Computed values

Q: What does DFT-LDA give for full-Heusler SnNi2Ti?
A: The volume is 13.4 Å³/atom.
In the lab, it shows a volume of 14.11 Å³/atom (diffraction).

Task: estimate the PET-OMat-S (machine-learned potential) result for rhombohedral VGa3O7 (space group R3m) (-1% (11-20) biaxial strain).
Answer: volume 12.4 Å³/atom